Calculated properties

| crystal | space group | system | method | remark | result | experiment |
|---|---|---|---|---|---|---|
| CoNi4Ag3 | Cmmm, #65 | - | HSE06 | - | near-Fermi-level density of states (DOS, window half-width ≈ 0.2 eV) 0.306 states/eV per atom; spin polarization P close to the Fermi level -4.20 %; max. atomic spin moment ms 2.056 Bohr magnetons | - |
| NpCo2 | Fd-3m | +1.5% biaxial strain in the (001) plane | MACE-MPA-0 (machine-learned potential) | - | atomic volume 14.5 Å3/atom | unstrained NpCo2 (Fd-3m): volume = 14.56 Å³/atom (diffraction) |
| ScOI | C2/m, #12 | (100) biaxial strain, ε = -2% | rVV10 | - | conduction-band effective mass 1.59 m_0 | - |
| Zr2Pt2Se5Te3 | Pm, #6 | uniaxial strain ∥ [100]: +1.6% | r2SCAN+rVV10 | - | lattice parameter a 6.393 Å; unit-cell parameter b 3.816 Å; cell length c 12.53 Å; mass density 7.341 g/cm^3; ⟨dNN⟩ 2.608 Å; shortest Se nearest-neighbour distance 2.538 Å | - |
| ScCu2Al3 | P6/mmm | - | PBEsol | - | atomic volume 15.4 Å3/atom | - |
| Cu2MnHfS4 | Fmm2, #42 | - | HSE06 | - | E_f -1.02 eV/atom | - |
| Cu2ZnSnS4 | I-42m, #121 | uniaxial strain ∥ [110]: +1.5% | HSE06 | - | calculated smallest valence-to-conduction band gap at the same k-point 1.266 eV; E_strained − E_unstrained 0.987 meV atom⁻¹; uniaxial tensile stress (negative in compression) 1.302 GPa | - |
| Pb4GeS5 | I4, #79 | (001) biaxial strain, ε = -1.6% | HSE06 | - | photon energy at which the absorption coefficient reaches 10 μm⁻¹ 1.820 eV; 589 nm reflectivity 42.38 %; refractive index at 589 nm 4.576; extinction coefficient at 589 nm 0.822; refractive index at 193 nm 1.061; extinction coefficient at 193 nm 1.946 | - |
| Ir3Co4Rh | P4mm, #99 | P = 6 GPa | r²SCAN | - | near-Fermi-level density of states (DOS, window half-width ≈ 0.2 eV) 1.036 states/eV per atom; spin polarization P close to the Fermi level -33.34 %; max. atomic spin moment ms 2.002 Bohr magnetons | - |
| TlLiZnS2 | I-4m2, #119 | - | LDA | doubtful: it includes the strain energy of another functional's geometry | E_f -0.85 eV/atom | - |
| β-Li3TaO4 | C2/c | at 2.5 GPa | r²SCAN | - | conduction-band effective mass 1.59 m_0 | - |
| Mo3VS2Se6 | Pm, #6 | - | r2SCAN+D3(BJ) | - | shortest V nearest-neighbour distance 2.464 Å; maximum distance from V to its first-shell neighbors 2.470 Å | - |
| C17H22O5S | P1, #1 | P = 1.5 GPa | HSE06+D3(BJ) | - | calculated smallest valence-to-conduction band gap at the same k-point 4.604 eV | - |
| Ga5N2PSb2 | R3m, #160 | - | r2SCAN+D3(BJ) | - | near-Fermi-level density of states (DOS, window half-width ≈ 0.2 eV) 0.133 states/eV per atom | - |
| TlCu3Se2 | C2/m, #12 | - | HSE06 | - | calculated smallest valence-to-conduction band gap at the same k-point 0.924 eV | - |
| PbFI | - | freestanding sheet, uniaxially strained in-plane by +2%, normal to a shortest lattice vector | LDA | - | conduction band minimum below the vacuum level 4.58 eV | - |
| HfTi3Se8 | C2/m, #12 | (001) biaxial strain, ε = +0.75% | PBEsol | - | E_strained − E_unstrained 0.621 meV atom⁻¹; mean in-plane normal stress in the tension-positive convention 0.759 GPa | - |
| B1 TaC | - | uniaxial strain ∥ [110]: +1.6% | PBEsol | - | near-Fermi-level density of states (DOS, window half-width ≈ 0.2 eV) 0.308 states/eV per atom; mean magnitude of the group velocity on the Fermi surface 9.637 10⁵ m/s; E_strained − E_unstrained 4.461 meV atom⁻¹; uniaxial tensile stress (negative in compression) 8.256 GPa | - |
| SiO2 | Ama2, #40 | P = 8 GPa | r²SCAN | - | atomic volume 12.3 Å3/atom | SiO2 (P3221) at ambient pressure: volume = 12.56 Å³/atom (diffraction) |
| CaAg2S2 | I41/amd, #141 | - | SevenNet-0 (machine-learned potential) | - | isotropic shear modulus μ (Hill approximation) 16.30 GPa; E_VRH 43.67 GPa; elastic constant C11 59.73 GPa; elastic constant C12 24.66 GPa; elastic constant C13 39.36 GPa; elastic constant C33 111.1 GPa | - |
| GdAgOSe | P4/nmm, #129 | - | TASK | - | conduction-band effective mass 0.31 m_0 | - |
| GaAlSe3 | Cmc21, #36 | uniaxial strain ∥ [001]: +2% | r2SCAN+D3(BJ) | - | conduction-band effective mass 0.20 m_0 | - |
| NiCu4Ag4 | I4/mmm, #139 | - | SOGGA11 | - | near-Fermi-level density of states (DOS, window half-width ≈ 0.2 eV) 0.359 states/eV per atom | - |
| Ti2VAu | Ama2, #40 | - | PBEsol+SOC | doubtful: it includes the strain energy of another functional's geometry | E_f -0.34 eV/atom | - |